{"formula": "rhombohedral CrZnSbTe", "sg": "R3m", "xc": "DFT (r2SCAN)", "remark": "the magnetic order is undecided", "magnetic moment [μB per atom]": 0.00}
{"formula": "tetragonal WIr", "sg": "P4/mmm", "xc": "DFT-PBE", "magnetic moment [μB per atom]": 0.00}
{"formula": "ZrCuGa", "sg": "P63mc", "xc": "DFT-PBE", "magnetic moment [μB per atom]": 0.00}
{"formula": "α-ZrNCl", "sg": "Pmmn", "xc": "r2SCAN+rVV10", "magnetic moment [μB per atom]": 0.00}
{"formula": "AgCdMo2F16", "sg": "P-1", "xc": "r2SCAN+U", "largest atomic moment [μB]": 0.55, "magnetisation [T]": 0.00, "lead of parallel spins over the best other order [meV per magnetic atom]": -4.2}
{"formula": "cubic Li2CuAs", "sg": "F-43m", "xc": "hybrid DFT (HSE06)", "calculated least direct gap [eV]": 1.51}
{"formula": "monoclinic Cs2CrI4", "sg": "P21/c", "xc": "r2SCAN+rVV10", "formation energy [eV per atom]": -1.23}
{"formula": "monoclinic Na2Fe2SeS3", "sg": "P21", "xc": "DFT (r2SCAN)", "formation energy [eV per atom]": -0.88}
{"formula": "LiBiSe2", "sg": "P3m1", "xc": "HSEsol", "magnetic moment [μB per atom]": 0.00}
{"formula": "Ac2AgIn", "sg": "P4/mmm", "xc": "DFT (r2SCAN)", "formation energy [eV per atom]": -0.41}
{"formula": "monoclinic Fe2O3", "sg": "C2/c", "xc": "r2SCAN+U", "volume [Å³ per atom]": 10.7, "experimental value": "Fe2O3 (R-3c): volume 10.06 Å³/atom (diffraction)"}
{"formula": "triclinic Ni8O9", "sg": "P-1", "xc": "r2SCAN+U", "formation energy [eV per atom]": -1.10}